DFT results

| crystal | space group | system | method | remark | result | experimental value |
|---|---|---|---|---|---|---|
| InGaAlP3 | Imm2 | - | MS2 | doubtful | mean electron effective mass 0.17 m_e | - |
| orthorhombic SnPbAl2O6 | Pmm2 | - | GGA-PBEsol | - | density 4.463 g/cm³; mean distance to the nearest neighbour 1.942 Å; lattice constant a 2.958 Å; lattice constant b 8.899 Å; lattice constant c 6.726 Å; mean distance from the Al site to its 6 nearest neighbours 2.051 Å | - |
| monoclinic WNbGe2Si2 | Cm | - | r²SCAN | - | density of states within about 0.2 eV of the Fermi level 0.253 states/eV per atom | - |
| rock salt YN | - | under biaxial strain of +1.6% in the (001) plane, other dimensions fixed | SCAN | - | energy relative to the unstrained cell 10.55 meV/atom; mean in-plane stress, positive in tension 6.181 GPa | - |
| tetragonal ZrOS | P4/nmm | biaxially strained by +0.75% in the (001) plane | GW (G0W0@PBE) | - | calculated band gap 1.70 eV | - |
| CdI2-type FeI2 | - | - | r²SCAN | - | density of states within about 0.4 eV of the Fermi level 0.742 states/eV per atom; largest spin moment on one atom 3.584 μB | ordered moment 3.7 μB (for Fe) |
| trigonal Mg2PI | P3m1 | fixed Mg2PBr cell | GGA-PBE | - | mean distance to the nearest neighbour 2.581 Å; mean distance from the I site to its 4 nearest neighbours 2.904 Å | - |
| rock salt KBr | Fm-3m | under 2 GPa pressure | LDA | - | mean electron effective mass 0.33 m_e | KBr (rock salt, Fm-3m) at ambient pressure: electron mass 0.71 m_e (polaron mass) |
| trigonal PbMoCSn | P3m1 | - | rev-vdW-DF2 | - | formation energy 0.78 eV/atom | - |
| trigonal Ga3P2Sb | P3m1 | - | PBE+D3(BJ) | - | formation energy -0.23 eV/atom | - |
| trigonal AlScN2 | P3m1 | - | GGA-PBE | doubtful | hole mass (harmonic mean over directions) 7.358 m_e | - |
| WMoSTe3 | P3m1 | +3.6% shear strain between [11-20] and [0001] | r²SCAN | - | calculated band gap 0.40 eV | - |
| hexagonal B2NP | P-6m2 | - | rVV10 | - | lowest optical phonon at the zone centre (negative if imaginary) -176.5 cm⁻¹ | - |
| hexagonal MoReS4 | P-6m2 | - | PBE+D3(BJ) | - | lowest optical phonon at the zone centre (negative if imaginary) 36.39 cm⁻¹ | - |
| orthorhombic TiZrBa2O6 | Pmm2 | under 3 GPa pressure | r²SCAN+D3(BJ)+SOC | - | calculated band gap 2.82 eV | TiZrBa2O6 (alloy, Pm-3m) at ambient pressure: band gap 3.3 eV (diffuse reflectance) |
| monoclinic BiSb3Se2Te4 | Pm | - | PBE+D3(BJ) | - | calculated smallest direct gap 0.178 eV | - |